Formula; Space group; Case; Theory; Remark; Result; measured
Sr5Au2O8; I4/mmm; (101) surface; r²SCAN+rVV10; -; VBM depth below vacuum 4.8 eV; -
paranatrolite (Na2Al2Si3O10·3H2O); -; -; r2SCAN; -; "G-modulus 28 GPa; Young's modulus (Y) 71 GPa"; -
monoclinic Ag2Au8In; C2/m, #12; -; r2SCAN; -; "calculated density 16.17 g/cm3; energy relative to competing phases 8 meV per atom; E_coh per atom 3.29 eV per atom; DOS at EF 0.27 per eV per atom"; -
K3SiTe3; C2/m; -; the study of doping limits (r²SCAN+rVV10, against HSE06's band edges); -; n-type doping limit below the conduction band minimum 0.56 eV; -
hexagonal NaSrAs; P-62m, #189; (20-21) surface plane; r2SCAN; -; surface energy 0.7 J/m2; -
monoclinic ordered HgGeSb1.5P0.5; C2, #5; -; r²SCAN+rVV10; -; lowest antisite pair formation energy 0.53 eV; -
γ-LiAlSiO4; -; -; r2SCAN; -; enthalpy of formation -3.0 eV per atom; LiAlSiO4 (β-eucryptite): formation enthalpy = -2060 kJ/mol (single crystal, 298 K)
orthorhombic LuInO3; Ibca, #73; carriers: electrons; HSE06 with spin-orbit coupling where it matters, over all directions; -; conduction-band effective mass 0.33 m0; -
SrGa2Ge2O8; C2/c; -; r2SCAN; -; enthalpy of formation -2.2 eV per atom; -
Ga6Ge5; R-3c; -; r2SCAN; -; average volume per atom 20 Å³/atom; -
CuCr2Se4; Fd-3m; -; r2SCAN; -; "G-modulus 31 GPa; Young's modulus (Y) 82 GPa"; -
orthorhombic MgGeN2; Pna21, #33; (210) surface plane; r2SCAN; may be polar; surface energy 2.0 J/m2; -
tetragonal Ba3Lu2O6; I4/mmm, #139; (001) surface plane; r2SCAN; -; VBM depth below vacuum 4.2 eV; -
heideite (FeTi2S4); -; -; r2SCAN; -; "calculated density 3.92 g/cm3; energy relative to competing phases 4 meV per atom; E_coh per atom 5.01 eV per atom; DOS at EF 0.32 per eV per atom"; density = 3.95 g/cm³ (heideite)
In2BiAs; I-42d; -; r2SCAN; -; average volume per atom 33 Å³/atom; -
orthorhombic Th5AsSe4; Immm, #71; -; r²SCAN+rVV10; -; "calculated density 9.85 g/cm3; energy relative to competing phases 2 meV per atom; E_coh per atom 6.29 eV per atom; DOS at EF 0.65 per eV per atom"; -
Cu2Au5In; I4/mmm; -; r2SCAN; -; B0 142 GPa; -
hexagonal Pt2InSn; P63/mmc, #194; -; r2SCAN; -; net magnetization 0.0 Bohr magnetons per atom; -
tetragonal PbO; P4/nmm, #129; -; HSE06; -; average volume per atom 22 Å³/atom; volume = 19.65 Å³/atom (30 K, diffraction)
hexagonal V4SiC2; P63/mmc, #194; -; r2SCAN; -; "energy relative to competing phases 86 meV per atom; DOS at EF 0.51 per eV per atom"; -
hexagonal Ca3SbBO3; P63/mmc, #194; -; the study of doping limits (r²SCAN, against HSE06's band edges); -; VBM-referenced Fermi energy at the hole-doping limit -0.16 eV; -
tetragonal Y2Sc2O; P4/mmm, #123; (111) surface plane; r2SCAN; -; work function 3.6 eV; -
orthorhombic Fe3GaAl2; Pmmm, #47; (110) surface plane; r2SCAN; -; fluorine adsorption energy calculated with the r²SCAN functional -1.264 eV; -
monoclinic La4PdCu3; Pm, #6; -; r2SCAN; -; "G-modulus 12 GPa; Young's modulus (Y) 34 GPa"; -
orthorhombic Nb5Ga2Sn; Fmmm, #69; -; r2SCAN; -; "G-modulus 81 GPa; Young's modulus (Y) 209 GPa"; -
triclinic V2Si4O11; P-1, #2; -; r²SCAN+U; -; average volume per atom 12 Å³/atom; -
Mg3(PO4)2; R-3m; -; r2SCAN; -; "G-modulus 89 GPa; Young's modulus (Y) 222 GPa"; -
monoclinic CaZrSi2O7; C2, #5; -; an optimally tuned hybrid with spin-orbit coupling; -; calculated E_gap 8.2 eV; -
orthorhombic Hf3B4; Immm, #71; -; PBEsol; -; average volume per atom 11 Å³/atom; -
tetragonal Tm4SnSe3; I4/mmm, #139; -; r2SCAN; 4f moments left out; net magnetization 0.0 Bohr magnetons per atom; -
CaZn11; I41/amd; (110) surface, slab: large; r2SCAN; -; hydrogen adsorption energy calculated with the r²SCAN functional -0.242 eV; -
rhombohedral RbLuO2; R-3m, #166; gap: HSE06, wavelength: 589, thickness: 500; r²SCAN with independent particles and HSE06's gap, at long wavelengths; -; "zero-frequency IPA refractive index n(0) 1.86; independent-particle birefringence Δn in the long-wavelength limit 0.057"; -